First-principles data

At the HSE06 level, the (010) surface of orthorhombic MnNiGe (Pnma) (5.4 Å film) shows a density of states within about 0.2 eV of the Fermi level of 0.299 states/eV per atom, a spin polarisation near the Fermi level of 18.63 % and a largest spin moment on one atom of 4.314 μB.

At the r2SCAN+D3(BJ) level, Zr3TiIn3Se8 (R-3m) shows a density of states within about 0.4 eV of the Fermi level of 0.552 states/eV per atom.

According to r2SCAN+SOC, C substituting for N (site 1 of 7) in Ta3Nb4N7 (Amm2) (14.3% C) has a density of states within about 0.4 eV of the Fermi level of 0.259 states/eV per atom.

At the PET-OMat-S (machine-learned potential) level, Ca3Ni4In4 (I-43m) shows an energy of formation of -0.32 eV per atom.

At the LDA level, In2Ga3As4Sb (100) (I-4m2) (film thickness 8.4 Å) shows a calculated smallest direct gap of 0.482 eV.

At the B3LYP level, N_O (next to 3 Mg and 1 Ti) in inverse spinel dimagnesium titanate (Imma) (1 of 16 replaced) shows a net spin moment of the cell of 1 μB and a largest spin moment on one atom of 0.578 μB.

According to GGA-PBEsol, Pb_Mg in MgLaCuGa2 intermetallic (I-4m2) (1 of 5 replaced) has a density of states within about 0.4 eV of the Fermi level of 0.427 states/eV per atom.

At the HSE06 level, CoAsO4 (110) (Imma) (film thickness 10.0 Å) shows a calculated smallest direct gap of 3.680 eV.

At the r2SCAN+D3(BJ) level, potassium sodium oxide (KNaO) (Cmmm) (remark: doubtful: it includes the strain energy of another functional's geometry) shows an energy of mixing from K2O and Na2O in the P42/mnm structure of 15.98 meV/atom.

At the vdW-DF3-opt2 level, the (10-10) face of strontium gold indium germanide (Sr3AuIn3Ge2) (P-62m) (film thickness 6.5 Å) shows a density of states within about 0.2 eV of the Fermi level of 1.026 states/eV per atom.

At the LDA level, SrI2 (R-3m) shows a volume of 42.0 Å³ per atom. As measured, SrI2 (Pbca) has a volume of 41.45 Å³/atom (diffraction).

At the r²SCAN level, potassium lithium palladium chloride (KLiPdCl6) (P312) shows a hole mass (harmonic mean over directions) of 4.440 m_e.